Simulation summary

MACE-MPA-0 (machine-learned potential) run on C₂TaW (Pmm2, No. 25) finished: volume = 10.8 Å³/atom
PBE run on ScTaC2 (R-3m), B substituting for C, 1 in 14 finished: density of states within about 0.4 eV of the Fermi level = 0.191 states/eV per atom
PBE run on wulfenite (MoO₄Pb) (I4₁/a, No. 88) finished: volume = 15.6 Å³/atom [measured: volume = 14.90 Å³/atom (diffraction)]
EAM (force field) run on Co₂PdPt (Pmmm, No. 47) finished: bulk modulus = 222 GPa
LDA run on NbP2O7 (Pa-3), V substituting for Nb, 1 in 4 (remark: doubtful) finished: density of states within about 0.4 eV of the Fermi level = 0.338 states/eV per atom, spin polarisation near the Fermi level = 50.97 %
PBE run on AuNa₂ (I4/mcm, No. 140), sodium-site tungsten (WNa), 1 in 16 (remark: doubtful: it includes the strain energy of another functional's geometry) finished: substitution energy = 4.40 eV
HSE06@PBE run on α-cristobalite O₂Si (P4₁2₁2, No. 92), (101) facet, 8.0 Å film finished: ionization potential = 9.97 eV [measured: O2Si (amorphous): ionisation energy = 9.4 eV]
PBEsol run on 15R-ZnS, Zn-site B (site 3 of 5), 20% B substitution (remark: doubtful) finished: net spin moment of the cell = 0.313 μB, largest spin moment on one atom = 0.114 μB
PBE+D3 run on CdCl₄Hg (C2/m, No. 12) finished: hole mass (harmonic mean over directions) = 1.274 m_e
r2SCANh run on BiLi₂O₆Sb (Amm2, No. 38) finished: calculated band gap = 1.69 eV
PBEsol run on AlCu (R3̄m, No. 166), (101̄0) facet, 4.8 Å film (remark: doubtful: it includes the strain energy of another functional's geometry) finished: surface energy = 1.40 J/m2
SCAN run on CNbTa (P3m1, No. 156), neutral tantalum interstitial (Taᵢ), 27-atom cell finished: density of states within about 0.4 eV of the Fermi level = 0.350 states/eV per atom
PBE run on Cd₃HgTe₅Zn (R3m, No. 160) finished: lattice constant a = 4.622 Å, lattice constant c = 56.75 Å, density = 5.889 g/cm³, mean distance to the nearest neighbour = 2.811 Å, shortest distance between two atoms = 2.683 Å
rev-vdW-DF2 run on cotunnite-type SnCl2 (Pnma), Ga substituting for Sn, 1 in 8 finished: lattice constant a = 7.813 Å, lattice constant b = 4.302 Å, lattice constant c = 9.174 Å, mean distance from the doped site to its 7 nearest neighbours = 2.869 Å, change in volume per atom = -0.848 %
LDA run on AlGaP₂ (P3m1, No. 156), (112̄0) facet, 3.9 Å film finished: ionization potential = 6.06 eV
LDA run on Mo₂S₅Se₃W₂ (Cm, No. 8), two-dimensional structure, 1 layer (remark: doubtful) finished: ionization potential = 5.69 eV
PBE run on tetragonal AuBr₃Cs, (100) facet, 11.9 Å film finished: surface energy = 0.08 J/m2
PBE run on delta′-NNb (P6₃/mmc, No. 194), (101̄0) facet, 10.3 Å film finished: mean distance to the nearest neighbour = 2.165 Å, distance between the film's outermost nuclei = 9.065 Å, shortest distance between two atoms = 2.129 Å
SevenNet-0 (machine-learned potential) run on rock salt OSr, (001) facet, 13.0 Å film finished: surface energy = 0.46 J/m2
PET-OMat-S (machine-learned potential) run on O₄Se₂Si₃ (C2, No. 5), silicon-site germanium (GeSi) (4-fold site), 1 in 9 finished: substitution energy = 1.74 eV
PBE+D3(BJ) run on Al2PAs (R3m), (11-20) surface, 7.9 Å film (remark: doubtful: it includes the strain energy of another functional's geometry) finished: surface energy = 1.01 J/m2
PBEsol run on Ga₄NiZn (C2/m, No. 12), (100) facet, 10.0 Å film (remark: doubtful: the k-mesh, or the interpolation on it, may be too coarse) finished: density of states within about 0.2 eV of the Fermi level = 0.409 states/eV per atom
PBE run on Al₈CoNiRh₂Ru₄ (Cmmm, No. 65) finished: density of states within about 0.4 eV of the Fermi level = 0.433 states/eV per atom
PBE run on GaS, sulfur-site arsenic (AsS) in a sheet, 1 in 18 finished: ionization potential = 5.62 eV